Simulation summary

HgMnH6 in C2/m was studied in r²SCAN+rVV10, where its density equals 5.377 g/cm³, its mean distance to the nearest neighbour equals 1.701 Å, its lattice constant a equals 4.550 Å, its lattice constant b equals 8.105 Å, its lattice constant c equals 4.543 Å and its β of the conventional cell equals 105.3 °.
Cs2Ba2AsSb in P4mm was studied in DFT (LDA) (remark: doubtful), where its mean electron effective mass equals 0.27 electron masses.
NbOs3 in Pm-3m, No. 221 was studied in DFT-HSE06, where its bulk modulus equals 363 GPa.
Sc4CoAg3 in P4/mmm was studied in PET-OMat-S (machine-learned potential), where its lowest optical phonon at the zone centre (negative if imaginary) equals 55.95 cm⁻¹.
HfPd2In in P4/mmm, No. 123 (+0.8% biaxial strain in the (001) plane) was studied in DFT-r2SCAN, where its lowest optical phonon at the zone centre (negative if imaginary) equals 83.21 cm⁻¹.
Within EAM (force field), WAu4 in I4/m (+2% uniaxial strain along [100]) is found to have an energy relative to the unstrained cell of 1.034 meV/atom and a uniaxial stress, positive in tension of 0.984 GPa.
Within MACE-MPA-0 (machine-learned potential), CrFe3PtNi in Pm is found to have a shear modulus (Hill average) of 45.79 GPa, a Young's modulus (Hill average) of 125.0 GPa, a Poisson's ratio (Hill average) of 0.365, a longitudinal speed of sound in a polycrystal of 4.530 km/s, a transverse speed of sound in a polycrystal of 2.087 km/s and an elastic Debye temperature of 302.0 K.
Within PET-OMat-S (machine-learned potential), FeCo3B4 in Pm, No. 6 is found to have a shear modulus (Hill average) of 144.7 GPa, a Young's modulus (Hill average) of 372.3 GPa, a Poisson's ratio (Hill average) of 0.287, a longitudinal speed of sound in a polycrystal of 8.117 km/s, a transverse speed of sound in a polycrystal of 4.438 km/s and an elastic Debye temperature of 743.1 K.
Al6N5P in R3, No. 146 was studied in PET-OMAD-S (machine-learned potential), where its lowest optical phonon at the zone centre (negative if imaginary) equals 185.2 cm⁻¹.
InGa2Te3 in C2/m was studied in r²SCAN+D3(BJ), where its calculated band gap equals 1.26 eV.
BaIr2Tl5 in Immm, No. 71 was studied in DFT-r2SCAN, where its volume equals 26.2 Å³ per atom.
Ruddlesden-Popper Ba2ZrO4 in I4/mmm, No. 139 (+1% uniaxial strain along [001]) was studied in OFR2, where its onset of strong absorption (10 per μm) equals 4.235 eV, its reflectance at 589 nm equals 14.45 %, its refractive index at 589 nm equals 2.226, its extinction coefficient at 589 nm equals 0.000, its refractive index at 193 nm equals 2.170 and its extinction coefficient at 193 nm equals 1.116.
Within GFN1-xTB (tight binding), open-framework Si (Si24) (-0.8% uniaxial strain along [001]) is found to have a hole mass (harmonic mean over directions) of 0.453 m_e, an energy relative to the unstrained cell of 0.450 meV/atom and a uniaxial stress, positive in tension of -0.762 GPa. In experiments on unstrained Si (Fd-3m), the hole mass is 0.5 m_e (single effective mass).
Within DFT-PBEsol, CrCo3S4 in P-43m, No. 215 (+2% biaxial strain in the (001) plane) is found to have an energy relative to the unstrained cell of 6.013 meV/atom and a mean in-plane stress, positive in tension of 3.049 GPa.
C2N2S3 in Pnma (at 4 GPa) was studied in evGW0@r²SCAN, where its calculated smallest direct gap equals 4.855 eV.
Within MACE-MPA-0 (machine-learned potential), NpSn3 in P4/mmm, No. 123 (+1% biaxial strain in the (100) plane) is found to have a volume of 25.9 Å³ per atom. Experiment gives unstrained NpSn3 (Pm-3m) a volume of 24.77 Å³/atom (diffraction).